Simulation summary

W (space group Pm-3n), -0.75% biaxial strain in the (001) plane | GGA-PBEsol | calculated band gap 0.00 eV; vs measured: unstrained W (β, Pm-3n): band gap 0 eV (a metal, no gap)
NbHf$_{3}$CN$_{3}$ (space group Pm$\bar{3}$m, cubic) | r²SCAN | formation energy -1.54 eV per atom
Cs4AgI3 (space group Cmmm), at 2 GPa | HISS+SOC | calculated smallest direct gap 2.645 eV
CuNa$_{2}$AsS$_{4}$ (space group I$\bar{4}$2m, tetragonal) | TASK | calculated band gap 1.38 eV
LaO4Pd (space group P-1, #2) | PBEsol+DMFT | calculated band gap 0.00 eV
Sr2NiAgSi6 (space group Amm2) | HISS | density of states within about 0.4 eV of the Fermi level 0.239 states/eV per atom
InGa3N4 (space group Amm2) | GGA-PBEsol | lowest optical phonon at the zone centre (negative if imaginary) 101.4 cm⁻¹ | mean lattice thermal conductivity at 300 K 77.93 W/(m K) | mean lattice thermal conductivity at 300 K with a single isotope of each element 85.93 W/(m K); vs measured: In0.25Ga0.75N (alloy, P63mc): thermal conductivity 2.8 W/(m K) (film, 608 nm, 295 K, time-domain thermoreflectance)
Mg$_{2}$K$_{2}$Si$_{2}$O$_{7}$ (space group P$\bar{3}$1m, trigonal), external pressure of 1.5 GPa | HSE | lowest optical phonon at the zone centre (negative if imaginary) 133.7 cm⁻¹
TaW2Ru (space group Pm) | optB86b-vdW | calculated band gap 0.00 eV
RuRh intermetallic (space group Pmma, orthorhombic) | HSEsol | volume 13.0 Å³ per atom
ZrHfN$_{2}$O (space group I4mm, tetragonal), +0.5% [110] uniaxial strain | GGA-PBEsol | calculated smallest direct gap 1.984 eV
Au$_{6}$Cs$_{2}$Se$_{3}$S (space group Cm, monoclinic) | r²SCAN | hole mass (harmonic mean over directions) 0.579 m_e | shear modulus (Hill average) 5.05 GPa | Young's modulus (Hill average) 13.34 GPa | Poisson's ratio (Hill average) 0.321 | longitudinal speed of sound in a polycrystal 1.585 km/s
Al$_{3}$BP$_{3}$As (space group Pmm2, orthorhombic), -1.5% (001) biaxial strain | GGA-PBEsol | lowest optical phonon at the zone centre (negative if imaginary) 79.42 cm⁻¹
Cd$_{4}$S$_{2}$SeTe (space group I$\bar{4}$2m, tetragonal) | PET-MAD-S 1.6 (machine-learned potential) | elastic constant C44 20.92 GPa | Poisson's ratio (Hill average) 0.368 | longitudinal speed of sound in a polycrystal 3.636 km/s | transverse speed of sound in a polycrystal 1.663 km/s | elastic Debye temperature 182.7 K
cadmium mercury oxide (CdHg$_{3}$O$_{4}$) (space group Pm, monoclinic) | rVV10 (remark: doubtful: the cell and its end members may not have kept one structure) | energy of mixing from HgO and CdO in the Pnma structure 34.77 meV/atom
layered NbLiO$_{2}$, +1% (10$\bar{1}$0) biaxial strain | r²SCAN | static dielectric constant 15.5
magnesium tin zinc telluride (MgSnZn$_{2}$Te$_{4}$) (space group C2/m, monoclinic) | r2SCAN+SOC | density of states within about 0.2 eV of the Fermi level 0.135 states/eV per atom
GeSi$_{11}$ (space group P$\bar{4}$m2, tetragonal) | GGA-PBEsol | hole mass (harmonic mean over directions) 0.210 m_e | shear modulus (Hill average) 60.95 GPa | Young's modulus (Hill average) 149.7 GPa | elastic constant C11 181.0 GPa | elastic constant C12 33.77 GPa
Ge2MgS2Te (space group P3m1) | HSEsol+SOC | calculated smallest direct gap 0.774 eV
Sc3Ga2N5 (space group C2/m) | GGA-PBEsol | transverse speed of sound in a polycrystal 4.713 km/s | elastic Debye temperature 712.6 K
Zr4InB2Se (space group P-6m2), on the lattice of Zr4InC2Se | GGA-PBEsol | calculated band gap 0.00 eV
lanthanum ruthenium indium boride (LaRu$_{2}$In$_{2}$B) (space group P4/mmm, tetragonal) | HSE | formation energy -0.50 eV per atom
Mg2Zn3S4Se (space group I-4m2) | HSE | bulk modulus 66 GPa
V$_{2}$Al$_{2}$Zn intermetallic (space group P$\bar{1}$, triclinic) | HISS (remark: doubtful: it relaxed to a cell whose proportions differ from the given one's by over 8%) | volume 14.1 Å³ per atom
rubidium palladium sulfide (Rb$_{2}$PdS$_{2}$) (space group Immm, orthorhombic), constrained to the K$_{2}$PdS$_{2}$ lattice | GGA-PBEsol | static dielectric constant 8.4
rubidium thallium tantalum selenide (Rb$_{2}$TlTaSe$_{4}$) (space group I$\bar{4}$2m, tetragonal) | GGA-PBEsol | volume 33.0 Å³ per atom
MoPAs (space group C2/m, monoclinic) | DFT-LDA | density of states within about 0.2 eV of the Fermi level 0.244 states/eV per atom
Pb$_{4}$SiGe$_{3}$ (space group P3m1, trigonal), -0.75% (10$\bar{1}$0) biaxial strain | SevenNet-0 (machine-learned potential) | energy relative to the unstrained cell 0.392 meV/atom | mean in-plane stress, positive in tension -0.248 GPa
delta-TaNO, -3% (001) biaxial strain | LC-ωPBE | calculated smallest direct gap 8.487 eV | energy relative to the unstrained cell 27.85 meV/atom | mean in-plane stress, positive in tension -10.75 GPa; vs measured: unstrained TaNO (C2/m): smallest direct gap 2.59 eV (powder, optical)
L12 SnPd$_{3}$, +3% equibiaxial strain in (110), other strain components zero | r²SCAN | mean distance to the nearest neighbour 2.829 Å | shortest distance from Pd to its first shell of neighbours 2.829 Å | longest distance from Pd to its first shell of neighbours 2.914 Å
MgCN$_{2}$ (space group R$\bar{3}$m, rhombohedral), +1% (0001) biaxial strain | G0W0+BSE | binding energy of the lowest direct exciton 1.363 eV | refractive index at 589 nm with excitons 1.840
SrSc$_{2}$In$_{3}$ intermetallic (space group P4/mmm, tetragonal), constrained to the CaSc$_{2}$In$_{3}$ lattice | r²SCAN | density of states within about 0.2 eV of the Fermi level 0.631 states/eV per atom | Drude plasma energy (mean over directions) 3.306 eV | Drude plasma energy (in the basal plane) 3.737 eV | Drude plasma energy (along c) 2.204 eV | resistivity times mean free path, ρλ (mean over directions) 20.77 10⁻¹⁶ Ω m² | resistivity times mean free path, ρλ (in the basal plane) 16.46 10⁻¹⁶ Ω m²